Computed values

At the r2SCAN level, Ti8N7 (titanium nitride) (space group Fm-3m) shows an average volume per atom of 10 Å³/atom.
At the r2SCAN level, Sn2ZnTeO8 (space group C2/m) shows an average volume per atom of 12 Å³/atom.
At the r2SCAN+rVV10 level, Cu2Au2TiS4 (space group P42/mcm) shows an average volume per atom of 23 Å³/atom.
According to r2SCAN, TiNb2O3 (titanium niobium oxide) (space group P4/mmm) has an average volume per atom of 12 Å³/atom.
At the rev-vdW-DF2 level, Na2N (sodium nitride) (space group Immm) shows an average volume per atom of 25 Å³/atom.
Measurements on La2ZrS5 (Pnma) find a volume of 21.71 Å³/atom (100 K, diffraction). According to r2SCAN+rVV10, La2ZrS5 (lanthanum zirconium sulfide) (space group Pnma) has an average volume per atom of 22 Å³/atom.
According to r2SCAN+rVV10, GaNaGeSe4 (space group I-4) has an average volume per atom of 26 Å³/atom.
At the r2SCAN+rVV10 level, Ca3AlGeTe2 (space group R3m) shows an average volume per atom of 28 Å³/atom.
At the r2SCAN+U level, TiV2O7 (titanium vanadium oxide) (space group R-3) shows an average volume per atom of 16 Å³/atom.
According to r2SCAN, La3Mg (space group P63/mmc) has an average volume per atom of 34 Å³/atom.
According to r2SCAN, LaB2N3 (space group P21) has an average volume per atom of 12 Å³/atom.
At the r2SCAN level, intermetallic Mn3FeBi4 (space group P-3m1) shows an average volume per atom of 24 Å³/atom.